trirutile cobalt tantalate; PBE+U; lattice constant a 4.804 Å; lattice constant c 9.206 Å; vs measured: a = 4.738, c = 9.176 Å (295 K, neutron powder diffraction)
iron trigallide (#136); HSEsol; lattice constant a 6.130 Å; lattice constant c 6.394 Å; vs measured: a = 6.265, c = 6.559 Å (295 K, X-ray powder diffraction)
platinum boride Pt2B (#194); r²SCANh; lattice constant a 2.918 Å; lattice constant c 10.319 Å
B2 TiOs; r²SCAN+D3; lattice constant a 3.067 Å; vs measured: a = 3.07 Å (CsCl type)
intermetallic ErPt2 (#227); AM05; lattice constant a 7.542 Å; vs measured: a = 7.575 Å (diffraction)
hexagonal close-packed magnesium metal; HSE; lattice constant a 3.213 Å; lattice constant c 5.113 Å; vs measured: a = 3.203, c = 5.2 Å (hcp)
palladium; GGA-PBEsol; lattice constant a 3.875 Å; vs measured: a = 3.891 Å (fcc, powder, 298 K, X-ray diffraction)
intermetallic Lu5Sn3 (#193); revPBE+D3; lattice constant a 8.658 Å; lattice constant c 6.254 Å
cubic Laves phase LaRu2; BEEF-vdW; lattice constant a 7.749 Å; vs measured: a = 7.702 Å (experimental value quoted from Compton and Matthias)
CsCl-type TmAu (Pm-3m); r²SCAN; lattice constant a 3.522 Å; vs measured: a = 3.516 Å (CsCl type, 298 K)
cadmium(II) chloride (#166); vdW-DF-cx; lattice constant a 3.822 Å; lattice constant c 17.851 Å; vs measured: a = 3.845, c = 17.457 Å (CdCl2 type)
tephroite (manganese(II) orthosilicate); r²SCAN; lattice constant a 10.535 Å; lattice constant b 6.250 Å; lattice constant c 4.893 Å; vs measured: a = 10.599, b = 6.253, c = 4.901 Å (neutron powder diffraction, on the paper's own axes)
rhodium silicide (#14); OFR2; lattice constant a 4.552 Å; lattice constant b 4.559 Å; lattice constant c 5.584 Å; cell angle β 114.73 degrees; vs measured: a = 4.588, b = 4.568, c = 5.535 Å (on the paper's own axes)
thenardite-type silver sulphate; optB86b-vdW; lattice constant a 5.541 Å; lattice constant b 11.119 Å; lattice constant c 12.514 Å; vs measured: a = 5.82 Å (oF56, on the paper's own axes)
tetradymite-type Sb2Te2Se (#166); optB86b-vdW; lattice constant a 4.225 Å; lattice constant c 29.870 Å; vs measured: a = 4.178, c = 29.896 Å (rhombohedral tetradymite, 300 K, hexagonal setting, powder XRD)
defect chalcopyrite cadmium thiogallate (#82); LAK; lattice constant a 5.669 Å; lattice constant c 10.318 Å; vs measured: a = 5.577, c = 10.08 Å (thiogallate)
half-Heusler TiNiSb; GGA-PBE; lattice constant a 5.953 Å; vs measured: a = 5.872 Å (diffraction)
cerium tetraboride (#127); revPBE+D3; lattice constant a 7.094 Å; lattice constant c 4.032 Å; vs measured: a = 7.208, c = 4.091 Å
intermetallic MnNi (#123); LDA; lattice constant a 2.438 Å; lattice constant c 3.534 Å; vs measured: a = 2.6, c = 3.55 Å (L1_0, small primitive tetragonal cell)
β-selenium tetrachloride; rVV10; lattice constant a 16.260 Å; lattice constant b 9.959 Å; lattice constant c 14.615 Å; cell angle β 116.80 degrees
intermetallic Hf5Sn3 (#193); optB88-vdW; lattice constant a 8.417 Å; lattice constant c 5.709 Å; vs measured: a = 8.39 Å (Mn5Si3 type)
trirutile-type nickel tantalate; r²SCAN+U; lattice constant a 4.730 Å; lattice constant c 9.114 Å; vs measured: a = 4.722, c = 9.15 Å (tri-rutile, powder, diffraction)
natrotantite (Na2Ta4O11); MS2; lattice constant a 6.198 Å; lattice constant c 36.669 Å; vs measured: a = 6.198, c = 36.56 Å (293 K, diffraction)
B2 YRh; PBE0; lattice constant a 3.410 Å; vs measured: a = 3.41 Å (CsCl type, 298 K)